First-principles data

LiAsTe2 (Cc)
functional: r2SCAN+rVV10
mean atomic volume: 26.8 Å³/atom

Ga(NH<sub>3</sub>)<sub>2</sub>Cl<sub>3</sub> (C2/m, No. 12)
functional: r2SCAN+D4
mean atomic volume: 12.4 Å³/atom

NaCu<sub>4</sub>As (Cmcm, No. 63)
functional: r2SCAN+rVV10
mean atomic volume: 15.0 Å³/atom

AlI<sub>3</sub> (aluminium triiodide) (Pnma, No. 62)
functional: r2SCAN+rVV10
mean atomic volume: 40.9 Å³/atom
lab value: AlI3 (P21/c): volume = 41.17 Å³/atom (diffraction)